DFT results

Formula  Symmetry  Case  Functional  Remark  Result  expt.
YSc₂InN  #123  -  DFT-HSE06  doubtful: it includes the strain energy of another functional's geometry  formation enthalpy -1.19 eV per atom  -
Zr₂Ti₂IrCu  #123  -  DFT-PBEsol  -  atomic volume 16.8 Å3/atom  -
Rb₂SnSe₂O₈  #166  -  SevenNet-l3i5 (machine-learned potential)  without LO-TO splitting  maximum zone-center phonon frequency (no LO-TO splitting) 864 1/cm  -
LiHg2GaTe4  I-42m  -  DFT-HSE06  -  computed Eg 1.20 eV  -
ordered Hf₀.₅Zr₀.₅Ag₄  #12  +3.6% axial strain along [100] at fixed cross-section  DFT-r2SCAN  -  average nearest-neighbour interatomic distance 2.905 Å; smallest first-neighbour distance of zirconium 2.949 Å; longest Zr–neighbour distance in the first coordination sphere 3.044 Å  -
UAsTe  P4/nmm  -  DFT-HSE06  -  magnetization M 0.71 μ_B/atom  UAsTe (I4/mmm): saturation moment per atom 0.43 μB (magnetization)
MgRuAl  #38  -  DFT-PBEsol  -  formation enthalpy -0.26 eV per atom  -
W8Pt  I4/mmm  at 16 GPa  DFT-r2SCAN  -  change in cell volume -4.569 %  -
KSbI₄  #12  +1.5% biaxial strain parallel to (100), zero out-of-plane strain  evGW0@r2SCAN  -  computed Eg 2.82 eV  -
rock-salt terbium monotelluride  -  +2% biaxial strain parallel to (110), zero out-of-plane strain  DFT-PBEsol  doubtful: the cells may be in different spin or electronic states, so their differences needn't come from the stated change  magnetization M 2.79 μ_B/atom  -
Ag₃Cd  #221  -  DFT-PBEsol  -  stiffness matrix element C44 49.34 GPa; Poisson's ratio νH in the Hill approximation 0.366; speed of sound (longitudinal, polycrystalline) 3.786 km s⁻¹; polycrystalline transverse sound velocity 1.739 km s⁻¹; θD^el 225.3 K  -
MnP-type tungsten phosphide  -  -  DFT-PBEsol  -  computed Eg 0.00 eV  band gap 0 eV (B31, a metal, no gap)
NbCr₃Al₂C₂  #156  -  r2SCAN+rVV10  -  DOS near EF (about ±0.2 eV) 0.635 states/eV per atom  -
PVO₄  #63  -  DFT-PBEsol  -  atomic volume 10.2 Å3/atom  volume 10.65 Å³/atom (diffraction)
ordered BaHf₀.₇₅Ti₀.₂₅O₃  #38  -  SevenNet-l3i5 (machine-learned potential)  -  formation enthalpy -3.31 eV per atom  -
MnSeO₅  #15  -  DFT-HSE06  -  magnetization M 0.43 μ_B/atom  -
Rb₄HfSe₄  #121  (001) biaxial strain, ε = +1.5%  MACE-MPA-0 (machine-learned potential)  -  atomic volume 51.5 Å3/atom  -
36H-silicon carbide  #156  (0001) biaxial strain, ε = -2.25%  CHGNet 0.3.0 (machine-learned potential)  -  energy difference ΔE with respect to the unstrained lattice 11.78 meV atom⁻¹; average in-plane stress (σxx + σyy)/2 (tensile > 0) -8.707 GPa  -
AsS₂  #12  +2% axial strain along [010] at fixed cross-section  rev-vdW-DF2  -  computed Eg 0.74 eV  -
zinc sulfide  #156  pressurized to 4 GPa  r2SCAN0  -  computed smallest valence-to-conduction band gap at the same k-point 4.541 eV  ZnS (sphalerite, F-43m) at ambient pressure: band gap 3.6 eV (at Γ)
BeCd3TeS3  Amm2  on the lattice of BeHg3TeS3  DFT-HSE06  -  computed smallest valence-to-conduction band gap at the same k-point 1.986 eV; median energy of optical transitions 6.582 eV  -
Zr₂VAu  #123  -  MACE-MPA-0 (machine-learned potential)  -  stiffness matrix element C44 38.96 GPa; Poisson's ratio νH in the Hill approximation 0.351; speed of sound (longitudinal, polycrystalline) 3.805 km s⁻¹; polycrystalline transverse sound velocity 1.821 km s⁻¹; θD^el 227.7 K  -
chromium selenide bromide  #12  ↑↑ spin arrangement  DFT-HSE06  -  magnetization M 1.00 μ_B/atom  -
Au₂CuPbTe₄  #121  -  PET-MAD-S 1.6 (machine-learned potential)  -  atomic volume 31.3 Å3/atom  -